Calculated properties

HgPb4SSe4 in I4/m was studied in rSCAN (remark: doubtful: it includes the strain energy of another functional's geometry), where its formation energy per atom equals -0.55 eV atom⁻¹.
Within DFT-r2SCAN, γ′-Ni₃Al is found to have a density of states within about 0.2 eV of the Fermi energy of 0.584 states/eV per atom, an avg. Fermi velocity vF of 3.128 10⁵ m/s, a near-EF spin polarization of -64.67 % and a maximum local spin moment of 0.328 Bohr magnetons. As measured, it has an ordered moment of 0.075 μB (cubic Cu3Au type (L1_2), for Ni, magnetisation).
Within LMBJ, Na₂InGaTe₄ in Amm2, #38 (remark: doubtful) is found to have a hole effective mass mh* harmonically averaged over directions of 1.227 m_0.
CdZn4Se3Te2 in Cm (+1.6% biaxial strain in the (001) plane) was studied in DFT-HSE06, where its calculated band gap equals 1.65 eV.
Within DFT-HSE06, CsMnBr₃ in P6₃/mmc, #194 (+2% biaxial strain in the (0001) plane, other dimensions held) (remark: not the ground state) is found to have a magnetic moment of 1.00 Bohr magnetons per atom.
Within rev-vdW-DF2, PbSnO₂Br₂ in P4mm, #99 is found to have a cell volume per atom of 20.7 Å3/atom.
Within revTPSS, rhombohedral LaCuO₃ (-3% uniaxial strain along [0001]) is found to have a density of states within about 0.2 eV of the Fermi energy of 0.267 states/eV per atom.
Within DFT-PBEsol, Ru2FeAl in Fm-3m (+1.6% biaxial strain in the (110) plane, other dimensions held) (remark: not the ground state) is found to have a density of states within about 0.2 eV of the Fermi energy of 0.745 states/eV per atom, an avg. Fermi velocity vF of 3.094 10⁵ m/s, a near-EF spin polarization of 59.56 %, a maximum local spin moment of 2.667 Bohr magnetons, a MAE per atom (> 0 for easy axis) of 0.004 meV/atom and a magnetocrystalline anisotropy constant K (K > 0 for an easy axis) of 0.045 MJ/m³.
FeCo₃Pt in P2₁/m, #11 was studied in DFT-PBEsol, where its density of states within about 0.2 eV of the Fermi energy equals 0.948 states/eV per atom, its near-EF spin polarization equals -56.90 %, its Voigt–Reuss–Hill shear modulus equals 97.32 GPa, its Hill Young's modulus EH equals 255.5 GPa, its maximum local spin moment equals 2.675 Bohr magnetons and its νH equals 0.313.
Within r2SCAN+rVV10, V₅InC₂ in Immm, #71 (on the lattice of V5AlC2) is found to have a calculated band gap of 0.00 eV.
Within PET-OMAD-S (machine-learned potential), CuTi₂Sb₃ in P-4m2, #115 is found to have a cell volume per atom of 19.2 Å3/atom. In the lab, it shows a volume of 22.18 Å³/atom (diffraction).
Within CHGNet 0.3.0 (machine-learned potential), Nb₃Mo₁₃ in Amm2, #38 (-0.8% biaxial strain in the (001) plane) is found to have an elastic strain energy of 1.021 meV/atom and an avg. in-plane stress (+ = tension) of -1.308 GPa.
Fe₃In in P6₃/mmc, #194 was studied in DFT-PBEsol, where its cell volume per atom equals 13.3 Å3/atom.
InAlPSb in P3m1, #156 was studied in DFT-PBEsol, where its Debye temperature derived from elastic moduli equals 263.7 K.
TiMo5Ir2 in P-4m2 (+1.5% uniaxial strain along [100]) was studied in vdW-DF-C09, where its density of states within about 0.2 eV of the Fermi energy equals 1.040 states/eV per atom.
PtAu2AgIn2 in R3m (at 6 GPa) was studied in DFT-PBEsol, where its cell volume per atom equals 19.7 Å3/atom.